First-principles data

Calculations on KBaSnBiO6 (space group F-43m) (pressure: 12 GPa) with mBJ (remark: doubtful: the gap is so narrow that the bands may be inverted) yield a reciprocal of the direction-averaged inverse hole effective mass of 1.372 m_0. Calculations on ZrTi3O8 (space group C222) (+1% uniaxial strain along [010]) with PBE yield a longest Ti bond length in the first coordination shell of 2.099 Å and a mean strain normal to the load axis of -0.305 %. Calculations on Zr2Co2AsSb (space group R3m) with PBE yield an average volume per atom of 18 Å³ per atom. Calculations on tetragonal BiOCl (space group P4/nmm) with PBE+D3(BJ) yield an average volume per atom of 19 Å³ per atom. In experiments on it, the volume is 18.49 Å³/atom (293 K, diffraction). Calculations on HfTiV2O8 (space group Cmm2) (-1% biaxial strain in the (010) plane) with PET-OMat-S (machine-learned potential) yield an E(ε) − E(0) of 3.980 meV/atom and an average of the two in-plane principal stresses (tension taken as positive) of -5.882 GPa. With GFN1-xTB (tight binding), we obtain for Al4PAs3 (space group Cm) (under biaxial strain of -0.75% in the (001) plane) an average volume per atom of 21 Å³ per atom. Calculations on rock-salt MgS (space group Fm-3m) (-1% uniaxial strain parallel to [001]) with HSEsol yield a theoretical bandgap energy of 3.7 eV. Calculations on ZnSnPbBr6 (zinc tin lead bromide) (space group P312) (pressure: 8 GPa) with HSE06@PBE yield a theoretical bandgap energy of 1.3 eV. Calculations on ScAl2N3 (scandium aluminum nitride) (space group P3m1) with revPBE (remark: doubtful: it includes the strain energy of another functional's geometry) yield a heat of formation of -1.2 eV/atom. Calculations on AsTe (space group Fm-3m) (+2.4% uniaxial strain parallel to [111]) with r2SCAN (remark: doubtful) yield a DOS near EF (about ±0.2 eV) of 0.522 states/eV per atom, a mean Fermi speed of 14.93 10⁵ m/s and an E(ε) − E(0) of 1.689 meV/atom. With r2SCAN, we obtain for Rb2InCuCl6 (space group Fm-3m) (+2.4% biaxial strain in the (001) plane) an E(ε) − E(0) of 0.708 meV/atom and an average of the two in-plane principal stresses (tension taken as positive) of 0.281 GPa. Calculations on ZnGeCSe (space group I212121) (under biaxial strain of +3% in the (100) plane) with SevenNet-l3i5 (machine-learned potential) yield an E(ε) − E(0) of 10.08 meV/atom and an average of the two in-plane principal stresses (tension taken as positive) of 3.010 GPa. With PBEsol, we obtain for BaPbH6 (barium lead hydride) (space group R-3m) (pressure: 4 GPa) an a-axis lattice constant of 6.960 Å, a c-axis length of 6.784 Å, a density of 6.137 g/cc, a mean nearest-neighbour distance of 2.011 Å, a shortest bond length from Ba to its first coordination sphere of 2.533 Å and a longest Ba bond length in the first coordination shell of 2.616 Å. Calculations on ScZn3 intermetallic (space group P63/mmc) with PBE yield a DOS near EF (about ±0.2 eV) of 0.501 states/eV per atom. Calculations on AuO2 (space group P42/mnm) with rVV10 (remark: doubtful) yield a ΔE relative to Cmcm of -102.8 meV/atom. With PBEsol, we obtain for Ce2SnPbO6 (cerium tin lead oxide) (space group R3) (under biaxial strain of +2% in the (0001) plane) an a-axis lattice constant of 6.297 Å, a c-axis length of 14.51 Å, a density of 7.019 g/cc, a mean nearest-neighbour distance of 2.234 Å, a shortest bond length from O to its first coordination sphere of 2.205 Å and a longest O bond length in the first coordination shell of 2.394 Å. With LDA, we obtain for GeSi2O6 (space group C222) (under biaxial strain of -0.5% in the (001) plane) an E(ε) − E(0) of 0.322 meV/atom and an average of the two in-plane principal stresses (tension taken as positive) of -0.559 GPa. Calculations on KAg2PS4 (space group I-42m) (at 4 GPa) with PBEsol+D3 (remark: doubtful) yield an electron effective mass m* of 0.22 m_0. Calculations on CaFe2P2 (calcium iron phosphide) (space group I4/mmm) (pressure: 2.5 GPa) with PBEsol yield an a-axis lattice constant of 3.778 Å, a c-axis length of 9.496 Å, a density of 5.235 g/cc, a mean nearest-neighbour distance of 2.336 Å and a mean Ca-site bond distance (CN = 22) of 3.183 Å. Experiment gives CaFe2P2 (I4/mmm) at ambient pressure a = 3.855, c = 9.985 Å. Calculations on BeZn2 intermetallic (space group Amm2) (under biaxial strain of -0.5% in the (100) plane) with PBE yield an a-axis lattice constant of 4.056 Å, a b of 2.654 Å, a c-axis length of 14.01 Å, a density of 6.160 g/cc, a mean nearest-neighbour distance of 2.519 Å and a shortest bond length from Zn to its first coordination sphere of 2.495 Å. With rVV10, we obtain for AlBN2 (space group Pmm2) (at 3 GPa) a theoretical bandgap energy of 2.7 eV. Calculations on 4H-ZnS (under biaxial strain of -0.75% in the (0001) plane) with r2SCAN yield a reciprocal of the direction-averaged inverse hole effective mass of 0.477 m_0. As measured, unstrained ZnS (phase not stated) has a hole mass of 0.58 m_e (300 K, zincblende and wurtzite not distinguished). Calculations on B1 CdTe with PBE yield a DOS near EF (about ±0.2 eV) of 0.444 states/eV per atom, a mean Fermi speed of 5.293 10⁵ m/s, an isotropic shear modulus μ (Hill approximation) of 18.43 GPa, a VRH Young's modulus of 48.87 GPa, a second-order elastic constant C11 of 82.18 GPa and a second-order elastic constant C12 of 29.14 GPa. When CdTe (F-43m) is measured, the shear modulus is 14.2 GPa. When CdTe (cubic, F-43m) is measured, the Young's modulus is 36.52 GPa. With PBEsol, we obtain for TaNbP2 (tantalum niobium phosphide) (space group Pmm2) (+0.5% uniaxial strain parallel to [100]) a DOS near EF (about ±0.2 eV) of 0.182 states/eV per atom, an E(ε) − E(0) of 0.217 meV/atom and a stress along the uniaxial loading direction (positive for tension) of 1.098 GPa. With PBEsol, we obtain for NbRu2Co intermetallic (space group P4/mmm) a second-order elastic constant C13 of 234.3 GPa, a second-order elastic constant C33 of 389.2 GPa, a second-order elastic constant C44 of 187.6 GPa, a directionally averaged bare plasma frequency of 6.696 eV, a Drude ħω_p (ab-plane component) of 6.731 eV and a ħω_p,c of 6.625 eV. With PBEsol, we obtain for Mn3Ir intermetallic (space group P63/mmc) (under biaxial strain of -0.8% in the (11-20) plane) an a-axis lattice constant of 5.085 Å, a c-axis length of 3.964 Å, a density of 13.27 g/cc, a mean nearest-neighbour distance of 2.426 Å, a shortest bond length from Mn to its first coordination sphere of 2.394 Å and a longest Mn bond length in the first coordination shell of 2.735 Å. Experimentally, unstrained Mn3Ir (L12 (AuCu3 type), Pm-3m) has a density of 11070 kg/m³. With PBEsol, we obtain for a nanosheet of InGaSe2 (indium gallium selenide) (uniaxial strain of +0.8% parallel to the shortest primitive vector) (remark: doubtful) an electron affinity of 4.2 eV. Calculations on Fe (space group Fm-3m) with rev-vdW-DF2 (remark: doubtful) yield a DOS near EF (about ±0.2 eV) of 1.644 states/eV per atom and a mean Fermi speed of 3.726 10⁵ m/s. With rev-vdW-DF2, we obtain for SnGeO4 (space group Cmmm) (under biaxial strain of +3% in the (001) plane) an average volume per atom of 12 Å³ per atom. Calculations on LiI (space group Fm-3m) (-1% biaxial strain in the (001) plane) with MACE-MPA-0+D3(BJ) (machine-learned potential) yield an E(ε) − E(0) of 0.779 meV/atom and an average of the two in-plane principal stresses (tension taken as positive) of -0.504 GPa. Calculations on Sn2Si2CGe3 (space group R3m) with r2SCAN yield an average volume per atom of 22 Å³ per atom. Calculations on HfZrO4 (space group Pc) (at 16 GPa) with r2SCAN yield an a-axis lattice constant of 4.936 Å, a b of 5.182 Å, a c-axis length of 4.985 Å, a density of 8.751 g/cc, a mean nearest-neighbour distance of 2.029 Å and a shortest bond length from O to its first coordination sphere of 1.997 Å.